First-principles data

We ran DFT-PBEsol on HfTa3C2 (C2/m) and found that its computed VBM–CBM gap is 0.0 eV.
We ran HSE12s on Pt4Ni3Ga(100) (I4/mmm) (thickness t = 5.8 Å) and found that its computed VBM–CBM gap is 0.0 eV.
When AuAgIn2Te4 (Fmm2) is calculated with MS-PBEl, the computed VBM–CBM gap is 0.0 eV.
When AgTeI(110) (C2/m) (thickness t = 11.7 Å) is calculated with LAK, the computed VBM–CBM gap is 0.0 eV.
We ran hybrid DFT (HSE06) on Hf2Zr2C3 (P-1) and found that its computed VBM–CBM gap is 0.0 eV.
When the (001) surface of La2PtAs (Cmcm) (8.7 Å film) is calculated with WC, the computed VBM–CBM gap is 0.0 eV.
We ran hybrid DFT (HSE06) on AuAsTe4(010) (C2/m) (thickness t = 6.3 Å) and found that its computed VBM–CBM gap is 0.2 eV.
When Pd2Au6Al(100) (C2/m) (thickness t = 21.1 Å) is calculated with HISS, the computed VBM–CBM gap is 0.0 eV.
We ran SG4 on a (110) film of Hf2Pt2GaBi (about 9 Å thick, with Sb for the outermost Bi) and found that its computed VBM–CBM gap is 0.0 eV.
When Pt5Pd3(110) (P4/mmm) (thickness t = 9.8 Å) is calculated with hybrid DFT (HSE06), the computed VBM–CBM gap is 0.0 eV.
When RbLiPdF6 (P312) is calculated with HSE12s, the computed VBM–CBM gap is 5.3 eV.
We ran SCAN+rVV10 on HfAuAl(11-20) (P63/mmc) (thickness t = 4.4 Å) and found that its computed VBM–CBM gap is 0.0 eV.
We ran r²SCAN+SOC on Ti2Ge (I4/mmm) and found that its computed VBM–CBM gap is 0.0 eV.
When Rb2NiBr5 (I4mm) is calculated with hybrid DFT (HSE06), the computed VBM–CBM gap is 1.0 eV.
We ran hybrid DFT (HSE06) on Ba3Hf3As2P4 (P-1) and found that its computed VBM–CBM gap is 0.0 eV.
We ran HISS on a sheet of VOBr2 (Immm) (2 layers) and found that its computed VBM–CBM gap is 1.6 eV.
We ran optB88-vdW on KLiPdCl6(11-20) (P312) (thickness t = 9.4 Å) and found that its computed VBM–CBM gap is 0.4 eV.
We ran hybrid DFT (HSE06) on Sc3RhGaAl2Sn2 (Amm2) and found that its computed VBM–CBM gap is 0.0 eV.
We ran PBEsol+DMFT on W3MoCr2(110) (P4/mmm) (thickness t = 8.6 Å) and found that its computed VBM–CBM gap is 0.0 eV.
When NbV4W5(110) (P4/mmm) (thickness t = 8.7 Å) is calculated with hybrid DFT (HSE06), the computed VBM–CBM gap is 0.0 eV.
When the (100) surface of Ti2Pt2Pd (P4/mbm) (14.6 Å film) is calculated with r²SCAN+SOC, the computed VBM–CBM gap is 0.0 eV.
When BeAs2(001) (P21/c) (thickness t = 11.0 Å) is calculated with DFT (r2SCAN), the computed VBM–CBM gap is 0.3 eV.
We ran DFT (LDA) on the (10-10) surface of Ti2NiAl3 (P63/mmc) (13.2 Å film) and found that its computed VBM–CBM gap is 0.0 eV.
When Ba2Ag2CoO2Se2 (I4/mmm) is calculated with hybrid DFT (HSE06) (remark: doubtful), the computed VBM–CBM gap is 1.0 eV. Measurements on it find a band gap of 1.49 eV (optical).